First-principles data

Task: estimate the PET-OMat-S (machine-learned potential) result for Cu4SnSiS6 (Cm, no. 8) (-1.2% biaxial strain in the (001) plane).
Answer: energy relative to the unstrained cell 2.173 meV/atom and mean in-plane stress, positive in tension -1.563 GPa

Task: estimate the PBEsol result for InGaAl4P2As4 (Cm, no. 8).
Answer: hole mass (harmonic mean over directions) 0.223 m_e, shear modulus (Hill average) 39.74 GPa, Young's modulus (Hill average) 101.0 GPa, Poisson's ratio (Hill average) 0.270 and Vickers hardness (empirical estimate) 6.001 GPa

Q: What does SCAN+rVV10 give for Tl2CaGeS4 (I-42m, no. 121)?
A: The calculated smallest direct gap is 1.189 eV.

Task: estimate the PBEsol result for GaB4AsP3Sb (P1, no. 1).
Answer: static dielectric constant 12

Task: estimate the PBEsol result for WRuNi2 (P4/mmm, no. 123).
Answer: transverse speed of sound in a polycrystal 3.200 km/s and elastic Debye temperature 460.0 K

Q: What does HSE06+D3 give for Kr (P63/mmc)?
A: The volume is 56 Å³ per atom.

Task: estimate the HSE06 result for NaRuF6 (R-3, no. 148) (remark: doubtful: it relaxed to a cell whose proportions differ from the given one's by over 8%).
Answer: largest spin moment on one atom 1.895 μB

Task: estimate the rVV10 result for O1-nickel(IV) oxide (remark: doubtful: it relaxed to a cell whose proportions differ from the given one's by over 8%; without LO-TO splitting).
Answer: highest zone-center phonon frequency 617 cm⁻¹

Q: What does PBEsol give for CuAl2AsTe2 (I-4m2) (remark: without LO-TO splitting)?
A: The highest zone-center phonon frequency is 364 cm⁻¹.

Task: estimate the LDA result for CaSc2In3 (P2/m, no. 10).
Answer: density of states within about 0.4 eV of the Fermi level 0.831 states/eV per atom

Task: estimate the r2SCAN result for Rb2GaF5 (P4/mmm, no. 123).
Answer: static dielectric constant 5

Q: What does PET-MAD-S 1.6 (machine-learned potential) give for Nb2W2CN3 (P3m1, no. 156) (remark: without LO-TO splitting)?
A: The highest zone-center phonon frequency is 690 cm⁻¹.

Task: estimate the PBEsol result for Lu4TeS5 (Pm, no. 6).
Answer: volume 24 Å³ per atom

Task: estimate the PET-OMAD-S (machine-learned potential) result for GaSb2BAs4 (P3m1, no. 156).
Answer: volume 24 Å³ per atom

Q: What does LDA give for wurtzite gallium monophosphide (P63mc, no. 186) (-0.75% biaxial strain in the (10-10) plane)?
A: The volume is 19 Å³ per atom.
As measured, unstrained GaP (F-43m) has a volume of 20.24 Å³/atom (diffraction).

Task: estimate the optB88-vdW result for CsSiS3 (P-1, no. 2) (+1.5% uniaxial strain along [100]).
Answer: calculated smallest direct gap 2.456 eV

Q: What does GW (G0W0 from r2SCAN) give for barium carbodiimide (R-3m, no. 166) (-0.5% biaxial strain in the (0001) plane)?
A: The calculated band gap is 4.7 eV.

Task: estimate the HSE06 result for La2PdSi3 (C2).
Answer: density of states within about 0.4 eV of the Fermi level 0.344 states/eV per atom

Task: estimate the r2SCAN+D3(BJ) result for ZrSn2S4Se2 (P3m1, no. 156) (at 1 GPa).
Answer: volume 23 Å³ per atom

Q: What does PBEsol give for CsMg4SbBi2 (P4/mmm, no. 123) (remark: doubtful)?
A: The static dielectric constant is 17.

Q: What does LDA give for NaCl-type gallium mononitride?
A: The volume is 9 Å³ per atom.
Experiment gives GaN (P63mc) a volume of 11.52 Å³/atom (diffraction).

Q: What does rVV10 give for Nb3Te2 (I4/mmm) (-1% biaxial strain in the (001) plane)?
A: The volume is 23 Å³ per atom.

Q: What does PBEsol+D3(BJ) give for Al5AsSb4 (Imm2, no. 44) (at 2 GPa)?
A: The calculated band gap is 0.9 eV.

Q: What does PBEsol give for CaHgO2 (R-3m, no. 166) (+4.5% uniaxial strain along [11-20], other dimensions held)?
A: The calculated smallest direct gap is 2.891 eV.

Task: estimate the MACE-MPA-0 (machine-learned potential) result for CsNO2 (Imm2) (remark: doubtful: it relaxed to a cell whose proportions differ from the given one's by over 8%).
Answer: formation energy -1.1 eV per atom
In experiments on CsNO2 (Pm-3m), the formation enthalpy is -369.45 kJ/mol (298.15 K).

Task: estimate the HSE06 result for La2YNi2 (Cmmm, no. 65).
Answer: volume 25 Å³ per atom

Task: estimate the DD-r2SCANH result for RbKLi2Se2 (P4mm, no. 99).
Answer: calculated smallest direct gap 4.537 eV

Q: What does LDA give for CaPd2AgZn2 (P-3m1, no. 164)?
A: The density of states within about 0.2 eV of the Fermi level is 0.395 states/eV per atom.

Task: estimate the HSE06 result for Rb2K2BeAs2 (R-3m).
Answer: lattice constant a 5.771 Å, lattice constant c 26.88 Å, density 2.622 g/cm³, mean distance to the nearest neighbour 2.890 Å and mean distance from As to its nearest neighbour 2.073 Å

Q: What does PBEsol+D3(BJ) give for Na3BiS4 (I-43m, no. 217)?
A: The volume is 21 Å³ per atom.

Q: What does r2SCAN give for MgPd3Cu2 (P-3m1, no. 164)?
A: The density of states within about 0.2 eV of the Fermi level is 0.208 states/eV per atom.

Q: What does LDA give for Sn2Bi2TeS4 (Cm, no. 8)?
A: The volume is 27 Å³ per atom.